Calculated properties

## tetragonal H₂Pb in P4₂/mnm, under an applied pressure of 16 GPa
DFT-PBEsol results
average volume per atom: 11.7 Å³/atom

## Au2P3 in C2/m, +1.6% uniaxial strain along [010]
LAK results
average volume per atom: 20.4 Å³/atom
measured: unstrained Au2P3 (C2/m): volume 18.77 Å³/atom (diffraction)

## bcc In
DFT-PBE results
average volume per atom: 27.9 Å³/atom
measured: In (I4/mmm): volume 25.49 Å³/atom (diffraction)

## HgZnS2 in P3m1
PET-MAD-S 1.6 (machine-learned potential) results
average volume per atom: 22.7 Å³/atom

## B20 MnSi in P213
DFT-PBE results
average volume per atom: 11.6 Å³/atom
measured: volume 11.82 Å³/atom (diffraction)

## low cristobalite (O₂Si), +1% biaxial strain parallel to (110)
Tersoff (force field) results
average volume per atom: 15.5 Å³/atom
measured: unstrained O2Si (P41212): volume 14.11 Å³/atom (10 K, diffraction)

## orthorhombic MoO₉W₂ in Cmmm, -1.5% [001] uniaxial strain
DFT-PBE results
average volume per atom: 15.1 Å³/atom

## trigonal Al₄As₅Ga₂N in P3m1
DFT-PBEsol results
average volume per atom: 20.9 Å³/atom

## CuPt-ordered In2PAs in R3m
SevenNet-l3i5 (machine-learned potential) results
average volume per atom: 28.0 Å³/atom

## orthorhombic As₂GaPSb₂ in Immm, under an applied pressure of 2 GPa
DFT-PBEsol results
average volume per atom: 20.9 Å³/atom

## WMoIrCoCu4 in Amm2
DFT-r2SCAN results
average volume per atom: 12.9 Å³/atom

## trigonal GeSi₅ in P3m1, under an applied pressure of 2 GPa
PET-OMAD-S (machine-learned potential) results
average volume per atom: 20.0 Å³/atom

## tetragonal N₅Sc₄Y in I4/mmm, +1% [001] uniaxial strain
DFT-PBE results
average volume per atom: 12.3 Å³/atom

## H2ZrTeO6 in R-3, at 4 GPa
DFT-r2SCAN results
average volume per atom: 9.0 Å³/atom

## gray tin (Sn), -0.5% biaxial strain parallel to (111)
MACE-MPA-0 (machine-learned potential) results
average volume per atom: 35.6 Å³/atom
measured: unstrained Sn (Fd-3m): volume 34.19 Å³/atom (diffraction)

## AlB2-type ScB2 in P6/mmm
rSCAN results
average volume per atom: 10.0 Å³/atom
measured: volume 10.08 Å³/atom (diffraction)